We ran r²SCAN on a two-dimensional (2D) nanosheet of ordered W0.5Mo0.5Te2 and found that its DOS within ~0.2 eV of EF is 0.121 states/eV per atom.

When SrMoFeP2 (I-4m2) (spins parallel) is calculated with PBEsol, the cell parameter a is 3.862 Å, the lattice constant c is 11.96 Å, the mass density is 5.611 g/cm³ and the mean distance to the closest neighbouring atom is 2.513 Å.

When KTlAu2I4 (I222) is calculated with HSE06, the formation energy per atom is -0.73 eV/atom.

We ran BEEF-vdW on HgZnSSe (P63mc) (remark: doubtful: the gap is so narrow that the bands may be inverted) and found that its conduction-band effective mass is 0.03 mₑ.

We ran r2SCANh on α-PbO2-type GeO2 (-3% biaxial strain parallel to (010)) and found that its calculated direct gap Eg,dir is 4.231 eV. Experiment gives unstrained GeO2 (rutile, P42/mnm) a band gap of 4.6 eV (single crystal, spectroscopic ellipsometry).

We ran HSE06 on Sn8Ge7Si (P3m1) and found that its calculated band gap is 0.00 eV.

We ran PBEsol on Nb2VCr (P4/mmm) and found that its bulk modulus is 202 GPa.

We ran rVV10 on monoclinic C10H24P2O4 (C2/m, #12) and found that its average distance from the P site to its 3 nearest neighbors is 1.436 Å.

When hexagonal LaSb (P6_3/mmc, #194) is calculated with SCAN+rVV10, the energy relative to the Pm-3m phase is 0.57 meV/atom.

When tetragonal Hf4MnCu (P4/mmm, #123) (ε = +1% along [100], all other strain components zero) is calculated with PBEsol+DMFT, the largest lasting magnetic moment of any d shell in the paramagnetic regime is 0.904 μB, the maximum short-time (τ = 0) d-shell moment is 2.012 μB and the quasi-particle mass in units of the bare band mass is 1.435.

We ran PBEsol on cubic Hf4NiPd7Pb4 (P-43m, #215) and found that its DOS within ~0.4 eV of EF is 0.450 states/eV per atom.

We ran r²SCAN on trigonal ZnS (P3m1, #156) (under biaxial strain of +2% in the (10-10) plane, other dimensions fixed) and found that its mean distance to the closest neighbouring atom is 2.356 Å, its smallest first-neighbour distance of sulfur is 2.354 Å and its longest S bond length in the first coordination shell is 2.375 Å.